- Ni2Ce3O6 [I4/mmm]: DFT-PBEsol volume 12.4 Å³/atom
- Ga2TiHfZr8 [I4/mmm]: DFT-PBEsol volume 20.5 Å³/atom
- NbAu2 [P6/mmm], at 12 GPa: DFT-PBEsol volume 16.0 Å³/atom; vs measured: NbAu2 (P6/mmm) at ambient pressure: volume 16.69 Å³/atom (diffraction)
- B2PAs [P-4m2], under 16 GPa pressure: r2SCAN+D3(BJ) volume 11.5 Å³/atom
- GeBi2Te4 [R-3m], -1.5% uniaxial deformation along [0001]: DFT (LDA) volume 30.5 Å³/atom; vs measured: unstrained GeBi2Te4 (R-3m): volume 29.61 Å³/atom (diffraction)
- Al5GaN5P [P3m1], +2% equibiaxial strain in (0001): DFT-r2SCAN volume 12.1 Å³/atom
- W2CoNi [Pmm2]: DFT-r2SCAN volume 12.9 Å³/atom
- ZrPbO3 [R-3]: DFT-PBEsol volume 16.3 Å³/atom; vs measured: ZrPbO3 (Pbam): volume 14.27 Å³/atom (100 K, diffraction)